Sc-Ru-Pt compound Sc3RuPt2 (P4/mmm), neutral missing Pt atom (v_Pt), vs. pure elements, 24 atoms/cell
functional: MS-B86bl
remark: doubtful: it includes the strain energy of another functional's geometry
E_f: 2.7 eV

A15 Nb3In
functional: MS-B86bl
atomic volume: 19 Å³/atom
expt.: volume = 18.64 Å³/atom (diffraction)

Sc2Se (scandium selenide) (Pnma), (100) slab, t_film = 10.8 Å
functional: vdW-DF3-opt1
remark: doubtful: it includes the strain energy of another functional's geometry
E_surf: 1.1 J/m²

Ag2CdSiS3Te (Cm), (010) slab, t_film = 15.7 Å
functional: PBEsol
electron affinity (EA): 4.4 eV

Ti-Cr-Rh compound Ti2CrRh (P4/mmm)
functional: r²SCAN+rVV10
electronic DOS in a window of about ±0.2 eV centered on the Fermi energy: 0.759 states/eV per atom
avg. Fermi velocity vF: 3.312 10⁵ m/s

Co4Cu (P-6m2)
functional: PBEsol+DMFT
largest long-lived d-shell local moment in the paramagnetic state: 0.771 μ_B
maximum equal-time d-shell moment: 1.603 μ_B

Ag-Au-Al compound Ag6Au2Al (Immm)
functional: r²SCAN
atomic volume: 17 Å³/atom

CoCuAl (P21/m), (100) surface, 11.5 Å film
functional: HSE03
net spin moment: 0.6 μ_B/atom

MgPb5S2Se4 (P-1), neutral missing Se atom (v_Se) (next to 6 Pb), 36-atom supercell
functional: HSE06
calculated largest Eg near the Fermi energy: 0.490 eV
calculated HOMO-LUMO energy gap ΔEHL: 0.490 eV

Pd7Te (palladium telluride) (Fm-3m), neutral antisite Pd on the Te sublattice (Pd_Te), Te-rich limit, 32-atom supercell
functional: optB86b-vdW
remark: doubtful: it includes the strain energy of another functional's geometry
E_f: 0.8 eV

UPt2Si2 (Fmmm), Nb substituting for U, 1 in 6
functional: PBEsol
unit-cell parameter a: 5.518 Å
b: 5.809 Å
c: 10.20 Å
average nearest-neighbor distance at the 16-coordinate dopant site: 3.121 Å
volumetric strain based on volume per atom: -0.946 %

Ti3NbAl2C2 (titanium niobium aluminum carbide) (P3m1), neutral missing Ti atom (v_Ti) (site 2 of 3), vs. pure elements, 32 atoms/cell
functional: LDA
remark: doubtful: it includes the strain energy of another functional's geometry
E_f: 6.2 eV

Cs2Rb2AgAuP2 (C2)
functional: EV93
mean high-frequency relative permittivity: 5.909
long-wavelength refractive index n∞ averaged over polarisation directions: 2.431

NaBaHgSb (sodium barium mercury antimonide) (F-43m), neutral antisite Na on the Ba sublattice (Na_Ba), vs. pure elements, 32 atoms/cell
functional: BLYP
E_f: 1.7 eV

Ti4CoPt3Si4 (titanium cobalt platinum silicide) (Pm), neutral antisite Ti on the Pt sublattice (Ti_Pt) (site 3 of 3), 24-atom supercell
functional: HSE06
electronic DOS in a window of about ±0.4 eV centered on the Fermi energy: 0.400 states/eV per atom

Sc4PtCu2Al (R-3m), Ag substituting for Cu, 1 in 8
functional: optB86b-vdW
remark: doubtful: it includes the strain energy of another functional's geometry
substitution energy: 0.0 eV